DFT results

LDA run on wurtzite BP finished: average volume per atom = 11.3 Å³/atom; vs experimental value: BP (F-43m): volume 11.77 Å³/atom (diffraction)
r²SCAN run on WZ AlAs, in the GaAs lattice finished: bulk elastic modulus = 78 GPa; vs experimental value: unstrained AlAs (zincblende, F-43m): bulk modulus 77 GPa
MACE-MPA-0 (machine-learned potential) run on PbSc2ZrO6 [I-42m] (remark: without LO-TO splitting) finished: highest phonon wavenumber at q = 0 (without LO–TO splitting) = 698 cm⁻¹
PBEsol run on Al3 In1 N4 [Cm], +1.5% uniaxial strain parallel to [010] finished: electron effective mass m* = 0.23 m₀
PBEsol run on WMoReS6, sheet, -2.4% uniaxial strain in its plane, at right angles to a shortest lattice vector finished: mean density of states in a window of roughly ±0.2 eV centred on EF = 0.698 states/eV per atom, energy relative to the unstrained structure = 5.109 meV/atom, uniaxial membrane stress (negative in compression) = -1.790 N/m
PBE run on Ge3 Si1 [R-3m] finished: average volume per atom = 22.9 Å³/atom
LDA run on HfPtTe4 [P2/m], on the lattice of MoPtTe4 finished: calculated band gap Eg = 0.00 eV
WC run on VCo2Sn [Fm-3m] finished: mean density of states in a window of roughly ±0.2 eV centred on EF = 0.972 states/eV per atom, avg. Fermi velocity vF = 1.610 10⁵ m/s, spin polarization near the Fermi level = 79.00 %, largest atomic spin magnetic moment = 1.063 Bohr magnetons
MS2 run on Re1 S1 Se1, two-dimensional crystal (remark: doubtful) finished: E_vac − EF = 4.19 eV
PBEsol run on Cd1 Se2 Zn1 [P3m1] finished: calculated minimum vertical band gap = 0.643 eV; vs experimental value: Cd1 Se2 Zn1 (alloy, F-43m): band gap 2.1 eV (experimental value quoted from Adachi's 2009 compilation)
SevenNet-0 (machine-learned potential) run on Al3 In1 O6 [Cm] finished: average volume per atom = 10.9 Å³/atom
PBEsol run on Ag3 As2 Ca3 P1 [P-6], +2.4% isotropic strain within the (0001) plane finished: average volume per atom = 20.7 Å³/atom
SevenNet-l3i5 (machine-learned potential) run on O4 Sc1 Ta1 [Cmc2_1], +1.6% isotropic strain within the (100) plane finished: average volume per atom = 13.4 Å³/atom
GFN1-xTB (tight binding) run on Al1 B3 N4 [Pmm2], at 1.5 gigapascals finished: calculated minimum vertical band gap = 1.318 eV
PBEsol run on Co1 Cu2 S4 Sn1 [Fmm2], +1% uniaxial strain parallel to [001] finished: net spin moment = 0.00 μB/atom
PBE0@PBE run on As2 Se3, two-dimensional crystal, -1.2% in-plane uniaxial strain perpendicular to the shortest lattice vector finished: calculated band gap Eg = 1.84 eV
PBE run on NaCrO2 [C2/m], +3% uniaxial strain along [001], other dimensions held finished: net spin moment = 0.00 μB/atom
SevenNet-l3i5 (machine-learned potential) run on AlB2-type NbB2 [P6/mmm], +2% uniaxial strain parallel to [0001] finished: average volume per atom = 9.5 Å³/atom
PBEsol run on Ge3 O7 Zn1 [C2] finished: E_f = -1.67 eV atom⁻¹
PBEsol run on rutile VO2, at 3 gigapascals (remark: doubtful: it includes the strain energy of another functional's geometry) finished: enthalpy relative to anatase = -64.04 meV/atom
PBEsol run on Sb2 Se3 V3 [P-62m], +1.2% uniaxial strain parallel to [0001] finished: mean density of states in a window of roughly ±0.2 eV centred on EF = 0.775 states/eV per atom, spin polarization near the Fermi level = 54.15 %, largest atomic spin magnetic moment = 1.221 Bohr magnetons, energy relative to the unstrained structure = 0.582 meV/atom, uniaxial tensile stress (negative in compression) = 0.777 GPa
r²SCAN run on Co1 Rh1 [Imma] (remark: doubtful: it includes the strain energy of another functional's geometry) finished: ΔE relative to the R-3m configuration = 223.2 meV/atom
PBEsol run on Ga3 In1 N4 [P-43m] finished: Poisson's ratio (Voigt–Reuss–Hill average) = 0.282, theoretical Vickers hardness (Hv, empirical model) = 13.21 GPa, longitudinal sound velocity vl (polycrystalline) = 6.708 km s⁻¹, transverse acoustic velocity vT in polycrystalline form = 3.697 km s⁻¹, θD from elastic constants = 531.1 K
MACE-MPA-0 (machine-learned potential) run on Hg3 Pb1 Se1 Te3 [P4/mmm] finished: modulus of rigidity (Hill average) = 13.38 GPa, E_VRH = 35.86 GPa, elastic stiffness constant C11 = 57.71 GPa, elastic stiffness constant C12 = 23.56 GPa, elastic stiffness constant C13 = 25.80 GPa, elastic stiffness constant C33 = 72.38 GPa